First-principles data

MEAM (force field) predicts that L10 CoNi (P4/mmm) has a min. optical phonon freq. at Γ (imag. as negative) of 230.7 1/cm. HSE06@PBE predicts that MgO3Zn2 (P6_3mc, #186) (+3% (10-10) biaxial strain) has a calculated direct band gap of 2.840 eV. As measured, MgO3Zn2 (alloy, P63mc) has a band gap of 3.99 eV (film, optical transmission). DFT (LDA) gives Hf2OSi (R-3m, #166) an E_form of -1.5 eV/atom. DFT-PBEsol predicts that cubic perovskite cesium cadmium fluoride (Pm-3m, #221) (remark: doubtful) has a harmonic mean of the directional hole effective masses of 1.016 m0. MS2 predicts that ordered Si1.5Ge0.5C (Imm2, #44) (-2% (001) biaxial strain) has an electronic density of states near the Fermi level (within about 0.2 eV) of 0.116 states/eV per atom. DFT-PBE gives Li2NbSbSe6 (R-3) (remark: without LO-TO splitting) a highest-frequency Γ mode without LO–TO splitting of 264 1/cm. rev-vdW-DF2 gives AsPSnZn (Pmm2, #25) (uniaxial strain ∥ [010]: -1%) a volume of 25 Å3/atom. DFT-PBEsol gives Hf5N6Zr (C2/m, #12) (-3% (001) biaxial strain, out-of-plane dimension fixed) a ⟨dNN⟩ of 2.188 Å, a shortest Zr nearest-neighbour distance of 2.235 Å and a longest Zr bond length in the first coordination shell of 2.239 Å. PET-OMAD-S (machine-learned potential) gives Cd3Pd (Pm-3m, #221) (uniaxial strain ∥ [001]: +3%) a volume of 18 Å3/atom. DFT-PBE gives wurtzite boron nitride (+2% (0001) biaxial strain) a calculated energy band gap of 5.4 eV. In the lab, unstrained BN (hexagonal, P63/mmc) shows a band gap of 6.4 eV (approximate). MACE-MPA-0 (machine-learned potential) gives ordered CuSn0.5Si0.25Ge0.25O3 (R3, #146) a min. optical phonon freq. at Γ (imag. as negative) of 85.83 1/cm. PBE+D3(BJ) predicts that In2Te3 (Immm) has an E_form of -0.2 eV/atom. Experiment gives In2Te3 (F-43m) a formation enthalpy of -191.7 kJ/mol, or -0.3974 eV/atom.